First-principles data

| Compound | Symmetry | Case | Method | Result | measured |
|---|---|---|---|---|---|
| GeSb2Se2Te2 | R-3m | - | SevenNet-l3i5 (machine-learned potential) | lowest optical phonon at the zone centre (negative if imaginary) -79.08 cm⁻¹ | - |
| HfSSe | - | two-dimensional structure | DFT-PBE | electron affinity 5.0 eV | - |
| TiTaC2 | P4/mmm | Nb substituting for Ta, 1 in 8 | PET-OMAD-S (machine-learned potential) | substitution energy 0.3 eV | - |
| Ga5P4As | Imm2, orthorhombic | - | MACE-MPA-0 (machine-learned potential) | energy of formation -0.4 eV/atom | - |
| PbSiGe2 | P3m1, trigonal | (11-20)-oriented surface, 10.4 Å thick film | DFT-PBEsol | mean distance to the nearest neighbour 2.477 Å; distance between the film's outermost nuclei 9.151 Å; shortest distance between two atoms 2.357 Å | - |
| WMoTe4 | C2/m, monoclinic | - | DFT (LDA) | calculated band gap 0.8 eV | - |
| Ge5SSe2Te2 | R3m, rhombohedral | (11-20)-oriented surface, 4.0 Å thick film | WC | ionization energy 4.9 eV | - |
| SnSSe | C2/m | sheet, 1 layer | rev-vdW-DF2 | calculated band gap 0.8 eV | SnSSe (alloy, P-3m1): band gap 1.59 eV (nanostructure, diffuse reflectance) |